Simulation summary

Crystal & Space group & Case & Functional & Remark & Result & observed \\
\hline
MgS & F-43m & - & r²SCAN+rVV10 & without LO-TO splitting & highest zone-center phonon frequency 340 cm⁻¹ & MgS (Fm-3m): highest zone-centre phonon = 240 cm⁻¹ (infrared spectroscopy) \\
CuTiPS$_5$ & No. 2 & - & r2SCAN & - & net magnetic moment 0.00 μB per atom & - \\
Ba$_4$SnO$_6$ & No. 167 & - & r2SCAN & - & net magnetic moment 0.00 μB per atom & - \\
Y$_2$MgIr$_2$ & No. 71 & - & r2SCAN & - & formation energy -0.80 eV per atom & - \\
HfZnGa & No. 187 & (11-20)-oriented surface & r2SCAN & - & surface energy 1.61 J/m² & - \\
Sc$_4$Bi$_3$Se & No. 166 & (01-15)-oriented surface & r2SCAN & - & work function 3.85 eV & - \\
MgBe$_2$As$_2$ & No. 164 & - & r²SCAN+rVV10 & - & bulk modulus 83 GPa & - \\
Al$_2$SiSe & No. 122 & - & HSE06 with spin-orbit coupling & - & inversion energy by HSE06 (negative if inverted) 1.96 eV; band gap by HSE06 with spin-orbit coupling 1.79 eV; topological band gap by HSE06 0.00 eV & - \\
Ti$_8$C$_3$N$_4$ & No. 12 & - & r²SCAN+rVV10 & - & net magnetic moment 0.00 μB per atom & - \\
vysotskite (palladium(II) sulfide) & - & - & r2SCAN & - & net magnetic moment 0.00 μB per atom & - \\
CrNi$_6$Sn & No. 123 & - & r2SCAN & - & bulk modulus 191 GPa & - \\
Mg$_4$VO$_5$ & No. 87 & temperature: 300, grain: 50, mass of: V, mass: 24.3 & Boltzmann equation in r²SCAN+U, with V's mass set to 24.3 & without scattering by spins & mean lattice thermal conductivity at 300 K by the Boltzmann equation in r2SCAN+U, with one element's mass changed 38.74 W/(m K); lattice thermal conductivity in its best direction at 300 K by the Boltzmann equation in r2SCAN+U, with one element's mass changed 39.18 W/(m K); lattice thermal conductivity in its worst direction at 300 K by the Boltzmann equation in r2SCAN+U, with one element's mass changed 37.88 W/(m K); ratio of the best direction's lattice thermal conductivity to the worst's at 300 K by the Boltzmann equation in r2SCAN+U, with one element's mass changed 1.03; mean lattice thermal conductivity with one isotope of each element at 300 K by the Boltzmann equation in r2SCAN+U, with one element's mass changed 41.88 W/(m K); lattice thermal conductivity along a at 300 K by the Boltzmann equation in r2SCAN+U, with one element's mass changed 39.18 W/(m K) & - \\
calcium ferrite-type strontium indium oxide & - & - & r2SCAN & - & density 6.81 g/cm³; energy above competing phases -65 meV/atom; cohesive energy 4.81 eV/atom & - \\
AgHg$_2$InTe$_4$ & No. 121 & temperature: 300 & HSE06 & k-mesh untested & lattice thermal conductivity in its best direction at 300 K by the Boltzmann equation in HSE06 1.35 W/(m K); mean lattice thermal conductivity with one isotope of each element at 300 K by the Boltzmann equation in HSE06 1.32 W/(m K); lattice thermal conductivity along a at 300 K by the Boltzmann equation in HSE06 1.35 W/(m K); lattice thermal conductivity along b at 300 K by the Boltzmann equation in HSE06 1.35 W/(m K); lattice thermal conductivity along c at 300 K by the Boltzmann equation in HSE06 1.24 W/(m K) & - \\
Ca3PtZn2 & Pnma & - & r2SCAN & - & density 4.77 g/cm³; energy above competing phases 30 meV/atom; cohesive energy 3.02 eV/atom; states at Fermi level 0.63 per eV per atom & - \\
CuZnGa$_4$ & No. 123 & - & r2SCAN & - & spin polarisation of the current, negative for the minority spin 0.00 %; lowest plasma frequency of any direction 4.68 eV; highest plasma frequency of any direction 8.33 eV; resistivity times mean free path 11.2 10⁻¹⁶ Ω m²; resistivity times mean free path, along the best axis 9.1 10⁻¹⁶ Ω m²; resistivity times mean free path, along the worst axis 20.8 10⁻¹⁶ Ω m² & - \\